trigonal CrGa<sub>3</sub>Te<sub>6</sub> in P-31m was studied in PET-OMat, harmonic, on a structure that the potential relaxed and DFT didn't, where its lowest Γ-point optical phonon frequency from a machine-learned potential (negative if imaginary) equals 24 cm^-1, its highest Γ-point phonon frequency without LO-TO splitting (machine-learning potential) equals 239 cm^-1, its phonon ω<sub>min</sub> over cell-doubling q (ML potential, < 0 if imaginary) equals 6 cm^-1, its imaginary soft-mode frequency from an ML potential (most negative value, 0 if none) equals 0 cm^-1, its highest phonon frequency from a machine-learned interatomic potential equals 240 cm^-1 and its ⟨ω<sub>ph</sub>⟩ (ML potential) equals 121 cm^-1. monoclinic RhSiSe<sub>3</sub>Cl in C2/m was studied in PET-MAD, harmonic, on a structure that the potential relaxed and DFT didn't, where its lowest Γ-point optical phonon frequency from a machine-learned potential (negative if imaginary) equals 23 cm^-1, its highest Γ-point phonon frequency without LO-TO splitting (machine-learning potential) equals 597 cm^-1, its phonon ω<sub>min</sub> over cell-doubling q (ML potential, < 0 if imaginary) equals 6 cm^-1, its imaginary soft-mode frequency from an ML potential (most negative value, 0 if none) equals 0 cm^-1, its highest phonon frequency from a machine-learned interatomic potential equals 597 cm^-1 and its ⟨ω<sub>ph</sub>⟩ (ML potential) equals 198 cm^-1. Within a learned potential, harmonic, on a structure that the potential relaxed and DFT didn't, hexagonal CaF<sub>2</sub> (calcium difluoride) in P6/mmm is found to have a lowest Γ-point optical phonon frequency from a machine-learned potential (negative if imaginary) of 40 cm^-1, a highest Γ-point phonon frequency without LO-TO splitting (machine-learning potential) of 424 cm^-1, a phonon ω<sub>min</sub> over cell-doubling q (ML potential, < 0 if imaginary) of 27 cm^-1, an imaginary soft-mode frequency from an ML potential (most negative value, 0 if none) of 0 cm^-1, a highest phonon frequency from a machine-learned interatomic potential of 492 cm^-1 and a ⟨ω<sub>ph</sub>⟩ (ML potential) of 249 cm^-1. As measured, CaF2 (fluorite, Fm-3m) has a highest zone-centre phonon of 323 cm⁻¹ (single crystal, 300 K, Raman spectroscopy). trigonal In<sub>4</sub>NiC<sub>2</sub> in P-3 was studied in PET-MAD, harmonic, on a structure that the potential relaxed and DFT didn't, where its lowest Γ-point optical phonon frequency from a machine-learned potential (negative if imaginary) equals 6 cm^-1, its highest Γ-point phonon frequency without LO-TO splitting (machine-learning potential) equals 1491 cm^-1, its phonon ω<sub>min</sub> over cell-doubling q (ML potential, < 0 if imaginary) equals -24 cm^-1, its imaginary soft-mode frequency from an ML potential (most negative value, 0 if none) equals -24 cm^-1 and its highest phonon frequency from a machine-learned interatomic potential equals 1523 cm^-1. Within PET-MAD, harmonic, on a structure that the potential relaxed and DFT didn't, orthorhombic Nb<sub>2</sub>SrO<sub>5</sub> in Cmmm is found to have a lowest Γ-point optical phonon frequency from a machine-learned potential (negative if imaginary) of 88 cm^-1, a highest Γ-point phonon frequency without LO-TO splitting (machine-learning potential) of 630 cm^-1, a phonon ω<sub>min</sub> over cell-doubling q (ML potential, < 0 if imaginary) of 21 cm^-1, an imaginary soft-mode frequency from an ML potential (most negative value, 0 if none) of 0 cm^-1, a highest phonon frequency from a machine-learned interatomic potential of 690 cm^-1 and a ⟨ω<sub>ph</sub>⟩ (ML potential) of 309 cm^-1. Within PET-OMat, harmonic, on a structure that the potential relaxed and DFT didn't, hexagonal Co<sub>2</sub>TaAs<sub>3</sub> in P-6m2 is found to have a lowest Γ-point optical phonon frequency from a machine-learned potential (negative if imaginary) of 115 cm^-1, a highest Γ-point phonon frequency without LO-TO splitting (machine-learning potential) of 239 cm^-1, a phonon ω<sub>min</sub> over cell-doubling q (ML potential, < 0 if imaginary) of 43 cm^-1, an imaginary soft-mode frequency from an ML potential (most negative value, 0 if none) of 0 cm^-1, a highest phonon frequency from a machine-learned interatomic potential of 263 cm^-1 and a ⟨ω<sub>ph</sub>⟩ (ML potential) of 162 cm^-1. Within PET-OMat, harmonic, on a structure that the potential relaxed and DFT didn't, tetragonal La<sub>3</sub>B<sub>2</sub> in P4/mbm is found to have a lowest Γ-point optical phonon frequency from a machine-learned potential (negative if imaginary) of 16 cm^-1, a highest Γ-point phonon frequency without LO-TO splitting (machine-learning potential) of 1003 cm^-1, a phonon ω<sub>min</sub> over cell-doubling q (ML potential, < 0 if imaginary) of 8 cm^-1, an imaginary soft-mode frequency from an ML potential (most negative value, 0 if none) of 0 cm^-1, a highest phonon frequency from a machine-learned interatomic potential of 1003 cm^-1 and a ⟨ω<sub>ph</sub>⟩ (ML potential) of 278 cm^-1. Within PET-OMat, harmonic, on a structure that the potential relaxed and DFT didn't, tetragonal Cu<sub>2</sub>Bi<sub>2</sub>O<sub>5</sub> in P4<sub>2</sub>/m is found to have a lowest Γ-point optical phonon frequency from a machine-learned potential (negative if imaginary) of 59 cm^-1, a highest Γ-point phonon frequency without LO-TO splitting (machine-learning potential) of 504 cm^-1, a phonon ω<sub>min</sub> over cell-doubling q (ML potential, < 0 if imaginary) of 24 cm^-1, an imaginary soft-mode frequency from an ML potential (most negative value, 0 if none) of 0 cm^-1, a highest phonon frequency from a machine-learned interatomic potential of 505 cm^-1 and a ⟨ω<sub>ph</sub>⟩ (ML potential) of 248 cm^-1. Within PET-OMat, harmonic, on a structure that the potential relaxed and DFT didn't, orthorhombic TiMnCaN<sub>3</sub> in Cmcm is found to have a lowest Γ-point optical phonon frequency from a machine-learned potential (negative if imaginary) of 69 cm^-1, a highest Γ-point phonon frequency without LO-TO splitting (machine-learning potential) of 780 cm^-1, a phonon ω<sub>min</sub> over cell-doubling q (ML potential, < 0 if imaginary) of 35 cm^-1, an imaginary soft-mode frequency from an ML potential (most negative value, 0 if none) of 0 cm^-1, a highest phonon frequency from a machine-learned interatomic potential of 780 cm^-1 and a ⟨ω<sub>ph</sub>⟩ (ML potential) of 332 cm^-1. Within PET-MAD, harmonic, on a structure that the potential relaxed and DFT didn't, NiGe4 in P-3m1 is found to have a lowest Γ-point optical phonon frequency from a machine-learned potential (negative if imaginary) of 7 cm^-1, a highest Γ-point phonon frequency without LO-TO splitting (machine-learning potential) of 288 cm^-1, a phonon ω<sub>min</sub> over cell-doubling q (ML potential, < 0 if imaginary) of 3 cm^-1, an imaginary soft-mode frequency from an ML potential (most negative value, 0 if none) of 0 cm^-1, a highest phonon frequency from a machine-learned interatomic potential of 288 cm^-1 and a ⟨ω<sub>ph</sub>⟩ (ML potential) of 171 cm^-1. Within PET-MAD, harmonic, on a structure that the potential relaxed and DFT didn't, tetragonal CuLaSiTe<sub>4</sub> in P4/nbm is found to have a lowest Γ-point optical phonon frequency from a machine-learned potential (negative if imaginary) of 44 cm^-1, a highest Γ-point phonon frequency without LO-TO splitting (machine-learning potential) of 364 cm^-1, a phonon ω<sub>min</sub> over cell-doubling q (ML potential, < 0 if imaginary) of 26 cm^-1, an imaginary soft-mode frequency from an ML potential (most negative value, 0 if none) of 0 cm^-1, a highest phonon frequency from a machine-learned interatomic potential of 367 cm^-1 and a ⟨ω<sub>ph</sub>⟩ (ML potential) of 132 cm^-1. Within PET-MAD, harmonic, on a structure that the potential relaxed and DFT didn't, monoclinic SnTi<sub>2</sub>O<sub>6</sub> in P2<sub>1</sub>/c is found to have a lowest Γ-point optical phonon frequency from a machine-learned potential (negative if imaginary) of 44 cm^-1, a highest Γ-point phonon frequency without LO-TO splitting (machine-learning potential) of 814 cm^-1, a phonon ω<sub>min</sub> over cell-doubling q (ML potential, < 0 if imaginary) of 20 cm^-1, an imaginary soft-mode frequency from an ML potential (most negative value, 0 if none) of 0 cm^-1, a highest phonon frequency from a machine-learned interatomic potential of 839 cm^-1 and a ⟨ω<sub>ph</sub>⟩ (ML potential) of 380 cm^-1. Within PET-OMat, harmonic, on a structure that the potential relaxed and DFT didn't, V3W5Cu2 in P4/nmm is found to have a lowest Γ-point optical phonon frequency from a machine-learned potential (negative if imaginary) of 6 cm^-1, a highest Γ-point phonon frequency without LO-TO splitting (machine-learning potential) of 303 cm^-1, a phonon ω<sub>min</sub> over cell-doubling q (ML potential, < 0 if imaginary) of -61 cm^-1, an imaginary soft-mode frequency from an ML potential (most negative value, 0 if none) of -61 cm^-1 and a highest phonon frequency from a machine-learned interatomic potential of 306 cm^-1. Within PET-MAD, harmonic, on a structure that the potential relaxed and DFT didn't, Mg2NiP2 in Immm is found to have a lowest Γ-point optical phonon frequency from a machine-learned potential (negative if imaginary) of 118 cm^-1, a highest Γ-point phonon frequency without LO-TO splitting (machine-learning potential) of 388 cm^-1, a phonon ω<sub>min</sub> over cell-doubling q (ML potential, < 0 if imaginary) of 69 cm^-1, an imaginary soft-mode frequency from an ML potential (most negative value, 0 if none) of 0 cm^-1, a highest phonon frequency from a machine-learned interatomic potential of 397 cm^-1 and a ⟨ω<sub>ph</sub>⟩ (ML potential) of 241 cm^-1. Within PET-MAD, harmonic, on a structure that the potential relaxed and DFT didn't, Co2NbSi in P63/mmc is found to have a lowest Γ-point optical phonon frequency from a machine-learned potential (negative if imaginary) of 133 cm^-1, a highest Γ-point phonon frequency without LO-TO splitting (machine-learning potential) of 396 cm^-1, a phonon ω<sub>min</sub> over cell-doubling q (ML potential, < 0 if imaginary) of 73 cm^-1, an imaginary soft-mode frequency from an ML potential (most negative value, 0 if none) of 0 cm^-1, a highest phonon frequency from a machine-learned interatomic potential of 404 cm^-1 and a ⟨ω<sub>ph</sub>⟩ (ML potential) of 235 cm^-1. monoclinic Au<sub>2</sub>SbI in C2/m was studied in PET-MAD, harmonic, on a structure that the potential relaxed and DFT didn't, where its lowest Γ-point optical phonon frequency from a machine-learned potential (negative if imaginary) equals 2 cm^-1, its highest Γ-point phonon frequency without LO-TO splitting (machine-learning potential) equals 175 cm^-1, its phonon ω<sub>min</sub> over cell-doubling q (ML potential, < 0 if imaginary) equals 1 cm^-1, its imaginary soft-mode frequency from an ML potential (most negative value, 0 if none) equals 0 cm^-1, its highest phonon frequency from a machine-learned interatomic potential equals 180 cm^-1 and its ⟨ω<sub>ph</sub>⟩ (ML potential) equals 80 cm^-1. Within PET-MAD, harmonic, on a structure that the potential relaxed and DFT didn't, SrInO2(NO2) in P-1 is found to have a lowest Γ-point optical phonon frequency from a machine-learned potential (negative if imaginary) of 32 cm^-1, a highest Γ-point phonon frequency without LO-TO splitting (machine-learning potential) of 1388 cm^-1, a phonon ω<sub>min</sub> over cell-doubling q (ML potential, < 0 if imaginary) of 20 cm^-1, an imaginary soft-mode frequency from an ML potential (most negative value, 0 if none) of 0 cm^-1, a highest phonon frequency from a machine-learned interatomic potential of 1393 cm^-1 and a ⟨ω<sub>ph</sub>⟩ (ML potential) of 374 cm^-1. MgTa2N4 in I-42d was studied in PET-MAD, harmonic, on a structure that the potential relaxed and DFT didn't, where its lowest Γ-point optical phonon frequency from a machine-learned potential (negative if imaginary) equals 45 cm^-1, its highest Γ-point phonon frequency without LO-TO splitting (machine-learning potential) equals 753 cm^-1, its phonon ω<sub>min</sub> over cell-doubling q (ML potential, < 0 if imaginary) equals 11 cm^-1, its imaginary soft-mode frequency from an ML potential (most negative value, 0 if none) equals 0 cm^-1, its highest phonon frequency from a machine-learned interatomic potential equals 772 cm^-1 and its ⟨ω<sub>ph</sub>⟩ (ML potential) equals 394 cm^-1. NiCu4P2 in Cmcm was studied in PET-MAD, harmonic, on a structure that the potential relaxed and DFT didn't, where its lowest Γ-point optical phonon frequency from a machine-learned potential (negative if imaginary) equals 62 cm^-1, its highest Γ-point phonon frequency without LO-TO splitting (machine-learning potential) equals 324 cm^-1, its phonon ω<sub>min</sub> over cell-doubling q (ML potential, < 0 if imaginary) equals 35 cm^-1, its imaginary soft-mode frequency from an ML potential (most negative value, 0 if none) equals 0 cm^-1, its highest phonon frequency from a machine-learned interatomic potential equals 343 cm^-1 and its ⟨ω<sub>ph</sub>⟩ (ML potential) equals 182 cm^-1. AgLaMgSe3 in Pnma was studied in PET-MAD, harmonic, on a structure that the potential relaxed and DFT didn't, where its lowest Γ-point optical phonon frequency from a machine-learned potential (negative if imaginary) equals 21 cm^-1, its highest Γ-point phonon frequency without LO-TO splitting (machine-learning potential) equals 255 cm^-1, its phonon ω<sub>min</sub> over cell-doubling q (ML potential, < 0 if imaginary) equals 15 cm^-1, its imaginary soft-mode frequency from an ML potential (most negative value, 0 if none) equals 0 cm^-1, its highest phonon frequency from a machine-learned interatomic potential equals 257 cm^-1 and its ⟨ω<sub>ph</sub>⟩ (ML potential) equals 124 cm^-1. Within PET-OMat, harmonic, on a structure that the potential relaxed and DFT didn't, monoclinic Nb<sub>2</sub>TaSe<sub>5</sub> in P2<sub>1</sub>/m is found to have a lowest Γ-point optical phonon frequency from a machine-learned potential (negative if imaginary) of 37 cm^-1, a highest Γ-point phonon frequency without LO-TO splitting (machine-learning potential) of 298 cm^-1, a phonon ω<sub>min</sub> over cell-doubling q (ML potential, < 0 if imaginary) of 23 cm^-1, an imaginary soft-mode frequency from an ML potential (most negative value, 0 if none) of 0 cm^-1, a highest phonon frequency from a machine-learned interatomic potential of 298 cm^-1 and a ⟨ω<sub>ph</sub>⟩ (ML potential) of 171 cm^-1. Within PET-MAD, harmonic, on a structure that the potential relaxed and DFT didn't, monoclinic PdAs<sub>2</sub>S<sub>4</sub> in P2<sub>1</sub>/c is found to have a lowest Γ-point optical phonon frequency from a machine-learned potential (negative if imaginary) of 48 cm^-1, a highest Γ-point phonon frequency without LO-TO splitting (machine-learning potential) of 377 cm^-1, a phonon ω<sub>min</sub> over cell-doubling q (ML potential, < 0 if imaginary) of 15 cm^-1, an imaginary soft-mode frequency from an ML potential (most negative value, 0 if none) of 0 cm^-1, a highest phonon frequency from a machine-learned interatomic potential of 377 cm^-1 and a ⟨ω<sub>ph</sub>⟩ (ML potential) of 210 cm^-1. Within PET-OMat, harmonic, on a structure that the potential relaxed and DFT didn't, orthorhombic TiScMnO<sub>5</sub> in Pnma is found to have a lowest Γ-point optical phonon frequency from a machine-learned potential (negative if imaginary) of -164 cm^-1, a highest Γ-point phonon frequency without LO-TO splitting (machine-learning potential) of 722 cm^-1, a phonon ω<sub>min</sub> over cell-doubling q (ML potential, < 0 if imaginary) of -155 cm^-1, an imaginary soft-mode frequency from an ML potential (most negative value, 0 if none) of -164 cm^-1 and a highest phonon frequency from a machine-learned interatomic potential of 867 cm^-1. Within PET-OMat, harmonic, on a structure that the potential relaxed and DFT didn't, hexagonal FeF<sub>3</sub> (ferric fluoride) in P6<sub>3</sub>22 is found to have a lowest Γ-point optical phonon frequency from a machine-learned potential (negative if imaginary) of 136 cm^-1, a highest Γ-point phonon frequency without LO-TO splitting (machine-learning potential) of 586 cm^-1, a phonon ω<sub>min</sub> over cell-doubling q (ML potential, < 0 if imaginary) of 65 cm^-1, an imaginary soft-mode frequency from an ML potential (most negative value, 0 if none) of 0 cm^-1, a highest phonon frequency from a machine-learned interatomic potential of 634 cm^-1 and a ⟨ω<sub>ph</sub>⟩ (ML potential) of 287 cm^-1.